Calculated properties

| Formula | Space group | Case | experiment | Functional | Result |
|---|---|---|---|---|---|
| AuO2F6 | P-1 | at 1 GPa | AuO2F6 (P-1): a = 4.935, b = 4.98, c = 5.013 Å (single crystal, 151 K, single-crystal X-ray diffraction, on the paper's own axes) | r2SCAN+D3(BJ) | a-axis lattice constant 4.888 Å; lattice constant b 4.954 Å; c-axis length 5.008 Å; crystal density 5.072 g/cc; average nearest-neighbour interatomic distance 1.735 Å |
| YWN3 | Pm | +1.2% (001) biaxial strain | - | DFT-r2SCAN | a-axis lattice constant 4.099 Å; lattice constant b 3.666 Å; c-axis length 5.527 Å; crystal density 6.740 g/cc; average nearest-neighbour interatomic distance 1.952 Å; distance from yttrium to the closest atom in its first coordination shell 2.283 Å |
| Si5C | Imm2 | at 3 GPa | - | DFT-PBEsol | a-axis lattice constant 3.498 Å; lattice constant b 10.73 Å; c-axis length 5.048 Å; crystal density 2.672 g/cc; average nearest-neighbour interatomic distance 2.041 Å; distance from silicon to the closest atom in its first coordination shell 1.890 Å |
| ordered InSe0.25S0.75 | Cm | - | - | r2SCAN+D3(BJ) | a-axis lattice constant 16.64 Å; lattice constant b 3.916 Å; c-axis length 6.776 Å; crystal density 4.815 g/cc; average nearest-neighbour interatomic distance 2.539 Å; lattice angle β of the conventional cell 97.77 degrees |
| Cs2PtCl2Br2 | Pmm2 | - | - | DFT-r2SCAN | a-axis lattice constant 4.841 Å; lattice constant b 7.593 Å; c-axis length 7.585 Å; crystal density 4.119 g/cc; average nearest-neighbour interatomic distance 2.714 Å; distance from cesium to the closest atom in its first coordination shell 3.547 Å |
| SnZr3STe7 | P3m1 | - | - | r2SCAN+rVV10 | a-axis lattice constant 3.976 Å; c-axis length 26.71 Å; crystal density 5.985 g/cc; average nearest-neighbour interatomic distance 2.857 Å; distance from tin to the closest atom in its first coordination shell 2.914 Å; longest Sn bond length in the first coordination shell 2.915 Å |
| Cu2CrS4 | P-42m | -1% biaxial strain in the (001) plane | - | r2SCAN+rVV10 | a-axis lattice constant 5.155 Å; c-axis length 5.152 Å; crystal density 3.728 g/cc; average nearest-neighbour interatomic distance 2.157 Å; distance from chromium to the closest atom in its first coordination shell 2.124 Å; longest Cr bond length in the first coordination shell 2.124 Å |
| CeCuSi | P63/mmc | - | a = 4.219, c = 7.955 Å (diffraction) | DFT-PBEsol | a-axis lattice constant 4.095 Å; c-axis length 7.869 Å; crystal density 6.734 g/cc; average nearest-neighbour interatomic distance 2.602 Å |
| TiPtAu | P4/nmm | - | - | DFT-r2SCAN | a-axis lattice constant 3.372 Å; c-axis length 8.538 Å; crystal density 15.05 g/cc; average nearest-neighbour interatomic distance 2.695 Å |
| Cs4ZnP2 | R-3m | -1.6% (0001) biaxial strain | - | DFT-r2SCAN | a-axis lattice constant 6.076 Å; c-axis length 27.65 Å; crystal density 3.713 g/cc; average nearest-neighbour interatomic distance 3.005 Å; distance from cesium to the closest atom in its first coordination shell 3.557 Å; longest Cs bond length in the first coordination shell 3.729 Å |
| NaYSSe | R3m | - | - | DFT-HSE06 | a-axis lattice constant 4.046 Å; c-axis length 20.42 Å; crystal density 3.834 g/cc; average nearest-neighbour interatomic distance 2.833 Å |
| BaPtInSn2 | Imm2 | +1.6% (001) biaxial strain | - | DFT-r2SCAN | a-axis lattice constant 4.886 Å; lattice constant b 5.034 Å; c-axis length 11.20 Å; crystal density 8.253 g/cc; average nearest-neighbour interatomic distance 2.864 Å; distance from indium to the closest atom in its first coordination shell 2.735 Å |
| La2YSn | P4/mmm | - | - | DFT-r2SCAN | a-axis lattice constant 4.857 Å; c-axis length 5.206 Å; crystal density 6.564 g/cc; average nearest-neighbour interatomic distance 3.434 Å |
| antiperovskite Ni3ZnC | - | - | - | DFT-r2SCAN | a-axis lattice constant 3.732 Å; crystal density 8.096 g/cc; average nearest-neighbour interatomic distance 2.021 Å; average bond length from Ni to its 2 closest atoms 1.866 Å |
| HfZrCoNi | Amm2 | - | - | DFT-r2SCAN | a-axis lattice constant 4.059 Å; lattice constant b 3.216 Å; c-axis length 9.806 Å; crystal density 10.05 g/cc; average nearest-neighbour interatomic distance 2.635 Å |
| Bi3S3O2 | I4/mmm | - | a = 3.967, c = 41.285 Å (diffraction) | r2SCAN+D3(BJ) | a-axis lattice constant 3.933 Å; c-axis length 42.43 Å; crystal density 7.642 g/cc; average nearest-neighbour interatomic distance 2.401 Å; distance from bismuth to the closest atom in its first coordination shell 2.335 Å; longest Bi bond length in the first coordination shell 2.806 Å |
| TiNb | I4/mmm | - | - | DFT-r2SCAN | a-axis lattice constant 4.652 Å; c-axis length 12.97 Å; crystal density 6.660 g/cc; average nearest-neighbour interatomic distance 2.816 Å |
| GaMoO4F | P4/nmm | at 8 GPa | - | DFT-HSE06 | a-axis lattice constant 6.664 Å; c-axis length 3.875 Å; crystal density 4.799 g/cc; average nearest-neighbour interatomic distance 1.787 Å; distance from molybdenum to the closest atom in its first coordination shell 1.739 Å; longest Mo bond length in the first coordination shell 1.739 Å |
| CuSn4 | Ccce | under uniaxial strain of -1% in the [010] direction | - | DFT-PBEsol | a-axis lattice constant 6.303 Å; lattice constant b 11.70 Å; c-axis length 6.299 Å; crystal density 7.698 g/cc; average nearest-neighbour interatomic distance 2.751 Å; distance from copper to the closest atom in its first coordination shell 2.751 Å |
| GaAl3N3P | Amm2 | - | - | DFT-r2SCAN | a-axis lattice constant 3.294 Å; lattice constant b 6.698 Å; c-axis length 9.234 Å; crystal density 3.645 g/cc; average nearest-neighbour interatomic distance 1.983 Å; distance from phosphorus to the closest atom in its first coordination shell 2.174 Å |
| NaBiHf2O6 | Imm2 | - | - | DFT-r2SCAN | a-axis lattice constant 5.768 Å; lattice constant b 7.956 Å; c-axis length 5.748 Å; crystal density 8.624 g/cc; average nearest-neighbour interatomic distance 2.117 Å |
| Sc2IrCu | Immm | - | - | DFT-r2SCAN | a-axis lattice constant 4.559 Å; lattice constant b 4.563 Å; c-axis length 6.431 Å; crystal density 8.582 g/cc; average nearest-neighbour interatomic distance 2.789 Å; average bond length from Cu to its 8 closest atoms 2.790 Å |
| Sc2Te | I4/mmm | - | - | DFT-r2SCAN | a-axis lattice constant 4.110 Å; c-axis length 16.09 Å; crystal density 5.316 g/cc; average nearest-neighbour interatomic distance 2.926 Å |
| TiSTe | P-6m2 | at 4.5 GPa | - | r2SCAN+D3(BJ) | a-axis lattice constant 3.407 Å; c-axis length 12.41 Å; crystal density 5.523 g/cc; average nearest-neighbour interatomic distance 2.583 Å; distance from sulfur to the closest atom in its first coordination shell 2.448 Å; longest S bond length in the first coordination shell 2.448 Å |
| InBi | P4/nmm | +0.8% biaxial strain in the (001) plane | unstrained InBi (PbO type, P4/nmm): a = 5.012, c = 4.779 Å (neutron powder diffraction) | DFT-PBEsol | a-axis lattice constant 4.935 Å; c-axis length 4.819 Å; crystal density 9.164 g/cc; average nearest-neighbour interatomic distance 3.135 Å; distance from indium to the closest atom in its first coordination shell 3.135 Å; longest In bond length in the first coordination shell 3.796 Å |
| Sn3Si2Ge | Imm2 | -0.5% (001) biaxial strain | - | DFT-HSE06 | a-axis lattice constant 4.253 Å; lattice constant b 12.67 Å; c-axis length 6.076 Å; crystal density 4.919 g/cc; average nearest-neighbour interatomic distance 2.508 Å; distance from silicon to the closest atom in its first coordination shell 2.405 Å |
| Ge2S3 | R-3 | under uniaxial strain of +2% in the [0001] direction | - | r2SCAN+rVV10 | a-axis lattice constant 6.075 Å; c-axis length 20.25 Å; crystal density 3.717 g/cc; average nearest-neighbour interatomic distance 2.401 Å; distance from sulfur to the closest atom in its first coordination shell 2.392 Å; longest S bond length in the first coordination shell 2.435 Å |
| tetragonal yttrium niobate | I41/a | - | a = 5.186, c = 11.075 Å (scheelite type), density 5.7 g/cm³ (fergusonite, tetragonal, natural mineral) | DFT-HSE06 | a-axis lattice constant 5.185 Å; c-axis length 10.97 Å; crystal density 5.536 g/cc; average nearest-neighbour interatomic distance 1.940 Å; average bond length from Nb to its 4 closest atoms 1.861 Å |
| α-NaFeO2-type SrHfN2 | - | +1% (0001) biaxial strain | unstrained SrHfN2 (R-3m): a = 3.345, c = 17.678 Å (powder X-ray diffraction) | DFT-r2SCAN | a-axis lattice constant 3.369 Å; c-axis length 17.64 Å; crystal density 8.450 g/cc; average nearest-neighbour interatomic distance 2.357 Å; distance from strontium to the closest atom in its first coordination shell 2.639 Å; longest Sr bond length in the first coordination shell 2.639 Å |
| orthorhombic lanthanum yttrium oxide | Pnma | +2.4% (001) biaxial strain | LaYO3 (Pnma): a = 6.086, b = 8.511, c = 5.89 Å (powder, diffraction, on the paper's own axes) | DFT-r2SCAN | a-axis lattice constant 6.235 Å; lattice constant b 8.731 Å; c-axis length 5.761 Å; crystal density 5.841 g/cc; average nearest-neighbour interatomic distance 2.288 Å; distance from yttrium to the closest atom in its first coordination shell 2.247 Å |
| ordered Sc0.5Al0.5N | R-3m | at 2.5 GPa | - | DFT-r2SCAN | a-axis lattice constant 3.029 Å; c-axis length 14.72 Å; crystal density 4.256 g/cc; average nearest-neighbour interatomic distance 2.108 Å; distance from nitrogen to the closest atom in its first coordination shell 2.078 Å; longest N bond length in the first coordination shell 2.198 Å |
| Te4Sb3AsCl4 | Cm | -1% (001) biaxial strain | - | rVV10 | a-axis lattice constant 12.52 Å; lattice constant b 8.272 Å; c-axis length 9.393 Å; crystal density 4.843 g/cc; average nearest-neighbour interatomic distance 2.836 Å; distance from tellurium to the closest atom in its first coordination shell 2.755 Å |